DFT results

Formula & Space group & Case & Functional & Remark & Result & experiment \\
\hline
Co2Pd4Si3 & Amm2, #38 & - & PET-OMat-S (machine-learned potential) & - & E_form -0.56 eV atom⁻¹ & - \\
molybdenum trisulphide & - & two-dimensional (2D) nanosheet, +1.5% uniaxial strain along the shortest lattice vector, other dimensions fixed & PBE & - & uniaxial stress (tension positive) 0.563 N/m & - \\
Co4V3TiSi4 & Pm, #6 & - & PET-OMat-S (machine-learned potential) & - & cell volume per atom 12.3 Å³ per atom & - \\
ordered Ge0.2Si0.8C & P3m1, #156 & - & PBEsol & - & calculated bandgap 1.48 eV & - \\
SnGeSi4 & Imm2, #44 & biaxially strained by -1.5% in the (001) plane & HSE06@PBE & doubtful: the step to a band edge, which was taken from another method's bands, may not hold here & calculated bandgap 0.81 eV & - \\
W7Mo & P-4m2 & -1.6% uniaxial strain along [001] & PET-OMAD-S (machine-learned potential) & - & cell volume per atom 15.8 Å³ per atom & - \\
SnPdEu & Pnma, #62 & - & PBE+U & - & largest local spin magnetic moment μ_spin 6.740 Bohr magnetons & - \\
α-quartz silicon dioxide & - & - & MACE-MPA-0 (machine-learned potential) & - & cell volume per atom 13.4 Å³ per atom & volume = 12.57 Å³/atom (diffraction) \\
Al2LuLaO6 & R32, #155 & - & r2SCAN+D3(BJ)-ATM & - & calculated bandgap 5.43 eV & - \\
rock-salt GaN & Fm-3m & - & LDA & - & ν (Hill average) 0.218; longitudinal sound velocity vl (polycrystalline) 8.101 km/s; isotropic aggregate VS 4.866 km/s; elastic Debye temperature θD 762.0 K & GaN (P63mc): Poisson's ratio = 0.183 (298 K), longitudinal speed of sound = 7.799 km/s (single crystal, average of measured single-crystal elastic constants), transverse speed of sound = 4.444 km/s (single crystal, average of measured single-crystal elastic constants), Debye temperature = 653 K (single crystal, from elastic constants, average of measured single-crystal elastic constants) \\
Sc4InN5 & I4/mmm & - & PBEsol0 & - & calculated minimum direct energy gap 1.911 eV & - \\
AgMo & Cmmm, #65 & - & PBE & - & cell volume per atom 16.6 Å³ per atom & - \\